Computed values

Task: estimate the r2SCAN+D3(BJ) result for rhombohedral SnWS4 (R3m, rhombohedral).
Answer: ΔH_f -0.53 eV per atom

Task: estimate the HSEsol result for cubic Ta3Rh (Fm-3m, cubic).
Answer: lowest zone-centre optic mode frequency (negative when imaginary) 158.0 cm⁻¹

Task: estimate the DFT (LDA) result for rhombohedral MgHgO2 (R-3m, rhombohedral).
Answer: directionally averaged hole effective mass (harmonic mean) 1.298 m_0

Task: estimate the DFT-r2SCAN result for orthorhombic TiSi3C4 (Pmm2, orthorhombic) ((001) plane strained biaxially by +0.5%).
Answer: a 3.141 angstrom, unit-cell parameter b 6.353 angstrom, unit-cell parameter c 4.441 angstrom, density 3.376 g/cm3, mean distance to the closest neighbouring atom 1.907 angstrom and minimum first-shell coordination distance d_min of Ti 2.011 angstrom

Task: estimate the PET-OMat-S (machine-learned potential) result for hexagonal NbTiCN (P-6m2, hexagonal).
Answer: Hill-averaged shear modulus G_H 137.5 GPa, Young's modulus E in the Hill approximation 348.3 GPa, elastic tensor component C11 417.2 GPa, elastic tensor component C12 111.5 GPa, elastic tensor component C13 171.3 GPa and elastic tensor component C33 525.9 GPa
As measured, NbTiCN (alloy, Fm-3m) has a Young's modulus of 460 GPa (sound velocity).

Task: estimate the DFT-r2SCAN result for rhombohedral Ba2NF (R-3m, rhombohedral) (at 4 gigapascals) (remark: doubtful).
Answer: mean clamped-ion dielectric constant 4.984 and directionally averaged long-wavelength refractive index 2.232

Task: estimate the M08-SO result for SrAg2S2 (I41/amd) (-1% uniaxial strain along [110]).
Answer: calculated E_g 4.80 eV

Task: estimate the PBEsol+D3 result for trigonal Mg2In2Se3Te2 (P-3m1, trigonal).
Answer: calculated E_g 1.13 eV